Calculated properties

At the DFT (PBEsol) level, Ta8NiSi3 [P422] (remark: without LO-TO splitting) shows a maximum zone-center phonon frequency (no LO-TO splitting) of 450 cm^-1.
At the r2SCAN+D3(BJ) level, In2TeSe [Cm] (+1% uniaxial strain along [010]) (remark: without LO-TO splitting) shows a maximum zone-center phonon frequency (no LO-TO splitting) of 207 cm^-1.
At the DFT (PBEsol) level, ilmenite-type ZnSiO3 [R-3] (remark: without LO-TO splitting) shows a maximum zone-center phonon frequency (no LO-TO splitting) of 769 cm^-1.
At the DFT (PBEsol) level, orthorhombic ordered W₀.₅Mo₀.₅ [Cmmm] (remark: without LO-TO splitting) shows a maximum zone-center phonon frequency (no LO-TO splitting) of 252 cm^-1.
In experiments on ZnCO3 (R-3c), the highest zone-centre phonon is 1408 cm⁻¹ (powder, Raman). At the DFT (PBEsol) level, smithsonite (ZnCO3) [R-3c] (remark: without LO-TO splitting) shows a maximum zone-center phonon frequency (no LO-TO splitting) of 1401 cm^-1.
At the r2SCAN meta-GGA level, monoclinic Hf₂ZrTi₃N₆ [C2/m] (+0.8% uniaxial deformation along [100]) (remark: without LO-TO splitting) shows a maximum zone-center phonon frequency (no LO-TO splitting) of 552 cm^-1.
According to SOGGA, LiZrPdGa [F-43m] (remark: without LO-TO splitting) has a maximum zone-center phonon frequency (no LO-TO splitting) of 406 cm^-1.
At the HSE06 hybrid DFT level, cubic V₃Sb [Pm3̄n] (with the lattice vectors of V₃Ge) (remark: without LO-TO splitting) shows a maximum zone-center phonon frequency (no LO-TO splitting) of 342 cm^-1.